With DFT-r2SCAN, we obtain for the (112) surface of ScNbNi2Sn2 [I-42d] (no spin) a γ_surf of 1.8 J/m2. With HSE06 with 15% exact exchange, we obtain for VNb7Gd8O32 [#5] (share: 15) a HSE06 band gap with 15% exact exchange of 3.94 eV. With DFT-r2SCAN, we obtain for the (1-10) Ni16GeP5 surface [#2] (no spin) a γ_surf of 1.9 J/m2. Calculations on a neutral missing oxygen atom in Ir2NaO6 [#162] (O-rich) with DFT-r2SCAN yield a ΔEf of 2.5 eV. Calculations on the (02-21) L11 PtPd surface with DFT-r2SCAN yield a γ_surf of 1.8 J/m2. Calculations on a hydrogen interstitial defect in Sn2Zn2SbP3 [#5] with r2SCAN+rVV10, against HSE06's band edges yield a trap depth of the deepest defect level, relative to the nearest band edge of 0.34 eV, a donor depth below Ec of 0.34 eV, an acceptor energy level EA measured from the top of the valence band of 0.71 eV and a defect formation energy of interstitial hydrogen in the +1 charge state for EF at the top of the valence band of 0.92 eV. Calculations on AlCr3C2 [#187] with DFT-r2SCAN yield a cell volume per atom of 11 Å3/atom. Calculations on the (011) V3Ga2O8 surface [#64] with DFT-r2SCAN yield a γ_surf of 1.1 J/m2. Calculations on orthorhombic perovskite PbBaO3 with the study of doping limits (r2SCAN, against HSE06's band edges) yield an upper limit of the Fermi level under n-type doping, measured down from the CBM of -2.13 eV and a p-type pinning energy relative to the VBM of 1.10 eV. Calculations on ZnAuTi6 [#200] with r2SCAN+rVV10 yield a mass density of 7.07 g/cm³, a decomposition energy ΔEd (compound minus competing phases) of 10 meV atom⁻¹, a cohesive energy per atom of 4.63 eV per atom and a DOS at the Fermi level of 1.07 per eV per atom. With DFT-r2SCAN, we obtain for the (11-20) InRu5Hf4 surface [#166] a workfunction of 4.4 eV. Calculations on Zr7PbO16 [#1] with DFT-r2SCAN yield a modulus of rigidity (G) of 97 GPa and a Young's modulus E of 247 GPa. With DFT-r2SCAN, we obtain for the (001) surface of Mn3Ge5Br16 [Cm] a γ_surf of 0.1 J/m2. Calculations on Pd2BaGe [#59] with DFT-r2SCAN yield a mass density of 7.43 g/cm³, a decomposition energy ΔEd (compound minus competing phases) of 23 meV atom⁻¹, a cohesive energy per atom of 4.24 eV per atom and a DOS at the Fermi level of 0.38 per eV per atom. With DFT-r2SCAN, we obtain for IrMoTi3 [#107] a cell volume per atom of 15 Å3/atom. With r2SCAN+rVV10, we obtain for the (100) Ga7YSe20 surface [#8] a γ_surf of 0.2 J/m2. Calculations on V3MoO6 [R3] with r2SCAN+U+rVV10 yield a cell volume per atom of 11 Å3/atom. With r2SCAN+rVV10, we obtain for GeSe3 [#11] a cell volume per atom of 25 Å3/atom. Calculations on BaCuSb2 [Cmcm] with r2SCAN+rVV10 yield a theoretical electronic band gap of 0.0 eV. Calculations on VZn6 [R-3] with r2SCAN+rVV10 yield a formation energy from the elements of 0.0 eV per atom. Calculations on Rh [Fm-3m] with r2SCAN+rVV10 yield a formation energy from the elements of 0.0 eV per atom. With DFT-r2SCAN, we obtain for Sr3Zn2Ga [C2/c] a modulus of rigidity (G) of 12 GPa and a Young's modulus E of 32 GPa. Calculations on AlGePo [#166] with r2SCAN+rVV10 yield a cell volume per atom of 30 Å3/atom. With the study of a defect (r2SCAN, along one configuration coordinate), we obtain for a chromium atom occupying an yttrium lattice site in ScY3O6 [#206] a full width at half height of the defect luminescence band at 300 K of 0.76 eV and a Huang-Rhys factor of the defect of 20.6. With DFT-r2SCAN, we obtain for the (101) Ni4Mo surface [#87] (no spin) a γ_surf of 3.0 J/m2. Calculations on MnPaSi [#62] with DFT-r2SCAN yield a theoretical electronic band gap of 0.0 eV. With r2SCAN+rVV10, we obtain for Zn2ScGe [#123] a total magnetic moment per atom of 0.0 μB/atom. With the study of adsorption in HSE06+D4 (starting from r2SCAN's structures), we obtain for the (103) Cu4La2Ge3As surface [#99] an energy of adsorption of HCOO from the D4-corrected HSE06 hybrid functional of -2.73 eV. Calculations on tetragonal Nb5Ge3 with DFT-r2SCAN yield a bulk modulus K of 190 GPa. Calculations on the (001) SnCa3Te4 surface [#123] with DFT-r2SCAN yield a γ_surf of 0.3 J/m2. Calculations on monoclinic Ga2S3 [#9] with r2SCAN+rVV10 yield a cell volume per atom of 21 Å3/atom. When it is measured, the volume is 21.34 Å³/atom (294 K, diffraction). With DFT-r2SCAN, we obtain for the (111) Ta16Mg7BiO48 surface [#69] a γ_surf of 1.1 J/m2.